Q: What does DFT (PBEsol) give for Ga2PAs in P3m1 (+1.5% biaxial strain in the (0001) plane)?
A: The cell volume per atom is 21.8 Å^3/atom.

Q: What does EAM (force field) give for FeCo5Pd2 in P3m1?
A: The cell volume per atom is 12.3 Å^3/atom.

Q: What does rSCAN give for Hf2TiC3 in I4/mmm?
A: The cell volume per atom is 11.8 Å^3/atom.

Task: estimate the PET-OMat-S (machine-learned potential) result for ordered Mg0.6Zn0.4O in I4/mmm.
Answer: cell volume per atom 9.9 Å^3/atom

Task: estimate the GFN1-xTB (tight binding) result for Si3C in P3m1.
Answer: cell volume per atom 16.3 Å^3/atom

Task: estimate the DFT (PBEsol) result for RbBiO3 in Pm-3m.
Answer: cell volume per atom 15.4 Å^3/atom

Q: What does PBE+U give for Na4CrF7 in F-43m?
A: The cell volume per atom is 17.3 Å^3/atom.

Task: estimate the PET-MAD-S 1.6 (machine-learned potential) result for wurtzite ZnSe in P63mc.
Answer: cell volume per atom 22.8 Å^3/atom
When it is measured, the volume is 22.39 Å³/atom (diffraction).

Q: What does r2SCAN meta-GGA give for CrMoCN in P-6m2 (8 GPa)?
A: The cell volume per atom is 9.0 Å^3/atom.

Q: What does SevenNet-0 (machine-learned potential) give for Ni6BSi2 in P-62m ((0001) in-plane biaxial strain of -0.5%)?
A: The cell volume per atom is 10.3 Å^3/atom.
Experiment gives unstrained Ni6BSi2 (P-62m) a volume of 10.38 Å³/atom (diffraction).

Task: estimate the GFN1-xTB (tight binding) result for NbMoS3Se in P3m1 (6 GPa).
Answer: cell volume per atom 15.9 Å^3/atom

Q: What does DFT (PBE) give for Ge3Si3N8 in P-6?
A: The cell volume per atom is 11.8 Å^3/atom.

Task: estimate the vdW-DF2 result for AlCu in P-6m2 ((0001) in-plane biaxial strain of +1.6%).
Answer: cell volume per atom 14.8 Å^3/atom
When unstrained AlCu (C2/m) is measured, the volume is 14.03 Å³/atom (diffraction).

Task: estimate the PBE+D2 result for NiPd in P-6m2.
Answer: cell volume per atom 12.8 Å^3/atom

Task: estimate the MEAM (force field) result for Mn2FeCo3Ni6 in Pmm2 ((001) in-plane biaxial strain of +1.6%).
Answer: cell volume per atom 11.4 Å^3/atom

Q: What does DFT (PBE) give for Ti2CCd in P63/mmc?
A: The cell volume per atom is 15.2 Å^3/atom.

Q: What does DFT (PBEsol) give for Sb4TeSe in P-3m1?
A: The cell volume per atom is 28.7 Å^3/atom.

Task: estimate the DFT (PBEsol) result for HfZn3 in P63/mmc.
Answer: cell volume per atom 15.4 Å^3/atom

Q: What does MACE-MPA-0+D3(BJ) (machine-learned potential) give for Ga2SeS in P-6m2 (-2.4% uniaxial strain along [1-100])?
A: The cell volume per atom is 23.3 Å^3/atom.

Task: estimate the PET-OMat-S (machine-learned potential) result for ZrGeSiO6 in P2 (5 GPa).
Answer: cell volume per atom 17.6 Å^3/atom

Q: What does DFT (PBE) give for Lu3PtNi3Cd8 in Fm-3m?
A: The cell volume per atom is 19.5 Å^3/atom.

Task: estimate the PET-MAD-S 1.6 (machine-learned potential) result for V3GeN in Cmcm (at 10 GPa).
Answer: cell volume per atom 11.2 Å^3/atom

Task: estimate the DFT (PBE) result for InAuO in Cmme (9 GPa).
Answer: cell volume per atom 18.0 Å^3/atom

Task: estimate the DFT (PBE) result for Pb3Se2Te in C2/c.
Answer: cell volume per atom 31.8 Å^3/atom

Task: estimate the PET-OMat-S+D3(BJ) (machine-learned potential) result for ordered W0.25Mo0.75S2 in P-6m2 (uniaxially strained by +1.5% along [11-20]).
Answer: cell volume per atom 17.7 Å^3/atom

Task: estimate the rVV10 result for MoNbTe4 in P-6m2.
Answer: cell volume per atom 27.4 Å^3/atom

Q: What does DFT (PBEsol) give for RuRh in P3m1?
A: The cell volume per atom is 13.4 Å^3/atom.

Q: What does DFT (PBEsol) give for PtNi3Al4 in Pm?
A: The cell volume per atom is 12.6 Å^3/atom.

Q: What does DFT (PBE) give for ordered Mg0.5Zn0.5O in P4/mmm (uniaxially strained by +2% along [100])?
A: The cell volume per atom is 10.2 Å^3/atom.

Task: estimate the DFT (PBEsol) result for ordered Hf0.5Zr0.5SiO4 in C222.
Answer: cell volume per atom 11.4 Å^3/atom

Q: What does DFT-LDA give for ZrSnCl8 in P2?
A: The cell volume per atom is 24.4 Å^3/atom.

Task: estimate the PET-OMat-S (machine-learned potential) result for MnCoNi2 in Pmmm (+0.5% biaxial strain in the (010) plane).
Answer: cell volume per atom 11.4 Å^3/atom